According to r²SCAN+U, hexagonal LiVO2 [P63mc, no. 186] has a volume of 9.7 Å³/atom.
According to r²SCAN, hexagonal HfTiNbB6 [P-6m2, no. 187] has a volume of 9.2 Å³/atom.
At the PBE level, orthorhombic WCr3B4 [Imm2, no. 44] (spin-unpolarized) shows a volume of 8.9 Å³/atom.
In experiments on KBiO2 (C2/c), the volume is 18.92 Å³/atom (diffraction). At the PBE level, monoclinic KBiO2 [C2/c, no. 15] shows a volume of 20.3 Å³/atom.